With PBE0, we obtain for geikielite (MgTiO3) [R-3] (remark: without LO-TO splitting) a highest Γ-point phonon frequency of 729 cm⁻¹. Measurements on it find a highest zone-centre phonon of 714 cm⁻¹ (powder, 293 K, Raman spectroscopy). Calculations on AgVO₂(IO₃)₂ [Pccn] with B3LYP (remark: it relaxed far from the starting structure) yield a calculated minimum direct band gap of 3.34 eV.